DFT results

With PBEsol, we obtain for Au [Im-3m] an atomic volume of 17 Å³/atom. Measurements on Au (Fm-3m) find a volume of 16.88 Å³/atom (293 K, diffraction). With SevenNet-l3i5 (machine-learned potential), we obtain for Ga3Al3As5Sb [P3m1] (-1.5% biaxial strain in the (10-10) plane) an atomic volume of 24 Å³/atom. Calculations on AlIn intermetallic [Fd-3m, no. 227] with r²SCAN+rVV10 (remark: doubtful: it includes the strain energy of another functional's geometry) yield an energy relative to the P4/mmm ordering of 9.838 meV/atom. Calculations on SnGeO4 [Pmn21, no. 31] (ε_[100] = +1.5%, uniaxial) with rigid-ion Morse (force field) yield a strain-induced change in total energy of 2.582 meV/atom and a σ_uniaxial (tensile > 0) of 5.149 GPa. With PBEsol, we obtain for Hf2CuAl3 intermetallic [Cm, no. 8] (under biaxial strain of -2% in the (001) plane) an atomic volume of 16 Å³/atom. With PBE, we obtain for Al4SbAs3 [P-43m] (+3% uniaxial strain along [001], other dimensions held) an electron effective mass of 0.10 m_0. With PBEsol, we obtain for Al2AsBi [P3m1, no. 156] a lowest q = 0 optical phonon frequency ν_opt (minus sign if imaginary) of 40.76 1/cm. Calculations on Ho4Gd8Fe2Hg3 [I4/mmm] with PBE+U yield an atomic volume of 28 Å³/atom. Calculations on Ti3Ni3Ge2Si [P-6, no. 174] with MACE-MPA-0 (machine-learned potential) yield a ΔH_f of -0.7 eV per atom. With PET-OMAD-S (machine-learned potential), we obtain for Ga2NP [Cm, no. 8] (ε_[001] = +1.5%, uniaxial) an atomic volume of 15 Å³/atom. With PBEsol, we obtain for PbCdS2 (lead cadmium sulfide) [P3m1, no. 156] (using the PbCdSe2 cell parameters) a calculated minimum direct energy gap of 1.527 eV. Calculations on RbLi2Sb (rubidium lithium antimonide) [Fm-3m, no. 225] with PBEsol yield an atomic volume of 25 Å³/atom.